Simulation summary

monoclinic MoP2 [C2/m, monoclinic] by PET-OMat-S (machine-learned potential) -> K_0 164 GPa [observed: MoP2 (Cmc21): bulk modulus 238 GPa (equation-of-state fit to compression data)]
BaLaZn2Ge2 [P-3m1], on the lattice of BaLaZn2Si2 by PBEsol -> electrical resistivity at 300 K 89 micro-ohm cm
Sr2Au [Fm-3m] by SevenNet-0 (machine-learned potential) -> Voigt–Reuss–Hill shear modulus 8.58 GPa, Hill-averaged Young's modulus 22.96 GPa, single-crystal elastic constant C11 49.31 GPa, single-crystal elastic constant C12 10.88 GPa, single-crystal elastic constant C44 4.65 GPa, Poisson's ratio from the Hill-averaged bulk and shear moduli 0.339
tetragonal ZrZn2Sb [I-4m2, tetragonal] by PBEsol -> DOS within ~0.2 eV of E_F 0.375 states/eV per atom, avg. Fermi velocity v_F 5.102 10⁵ m/s, Voigt–Reuss–Hill shear modulus 66.08 GPa, Hill-averaged Young's modulus 163.7 GPa, single-crystal elastic constant C11 160.2 GPa, single-crystal elastic constant C12 95.67 GPa
orthorhombic ZrGeO4 [Cmmm, orthorhombic], biaxially strained by +1.6% in the (010) plane, cell otherwise fixed by DD-r²SCANH -> computed band-gap energy 3.6 eV
MgHgBe2Te4 [P3m1], on the lattice of CdHgBe2Te4 by r2SCAN (remark: without LO-TO splitting) -> highest phonon wavenumber at q = 0 (without LO–TO splitting) 472 cm-1
cubic Ni7Cu [Fm-3m, cubic] by optB88-vdW -> volume per atom 11 Å³ per atom
C11b HfPd2 by PBEsol -> bulk resistivity × MFP, basal plane 9.051 10⁻¹⁶ Ω m², ρ_0 × λ (∥ c) 16.91 10⁻¹⁶ Ω m²
trigonal GaAl3N2As2 [P3m1, trigonal] by HSE06 -> computed band-gap energy 0.0 eV
t-ZrO2, -1% uniaxial deformation along [001] by PBEsol -> strain energy per atom 1.053 meV per atom, stress along the uniaxial loading direction (positive for tension) -3.091 GPa
rock salt PbSe [Fm-3m, cubic], under biaxial strain of -0.5% in the (110) plane by rVV10 (remark: without LO-TO splitting) -> highest phonon wavenumber at q = 0 (without LO–TO splitting) 48 cm-1 [observed: unstrained PbSe (Fm-3m): zone-centre TO phonon 44 cm⁻¹ (300 K)]
MgCdZn3S5 [R3m], +2% uniaxial strain along [1-100], other dimensions held by PBEsol -> computed minimum direct energy gap 1.554 eV
monoclinic ordered Sn0.5Ge2.5N4 [Pm, monoclinic] by r2SCAN -> average nearest-neighbor distance around Ge (CN = 4) 1.850 Å
cubic CaAgAs [F-43m, cubic] by PBEsol -> heat of formation -0.6 eV/atom
tetragonal WTi5C3N3 [P4mm, tetragonal] by LDA -> volume per atom 9 Å³ per atom
monoclinic Ir4In4AlB [C2/m, monoclinic] by vdW-DF-cx -> volume per atom 17 Å³ per atom